Calculated properties

Within rSCAN, a nanosheet of BN (No. 187) (4 layers thick) is found to have a theoretical band gap of 4.89 eV. Measurements on BN (P-6m2) find an optical gap of 5.83 eV (film, 1 layer, UV-vis absorption).
A (112̄0) slab of InAgTe₂ (No. 160) (4.7 Å slab) was studied in DFT-PBE, where its theoretical band gap equals 1.48 eV. Experimentally, bulk InAgTe2 (chalcopyrite, I-42d) has a band gap of 0.95 eV (thermal gap at 0 K).
Within HSE06@PBE, a nanosheet of 4H-GaSe (3 layers thick) is found to have a theoretical band gap of 1.97 eV. Measurements on GaSe (P63mc) find a band gap of 3.5 eV (film, 1 layer, 77 K, scanning tunnelling spectroscopy).
Within HSE06@PBE, Al₃GaN₄ (No. 156) is found to have a theoretical band gap of 4.71 eV. Experiment gives Al0.75Ga0.25N (alloy, wurtzite, P63mc) a band gap of 5.25 eV (film, 300 K, deep-UV photoluminescence).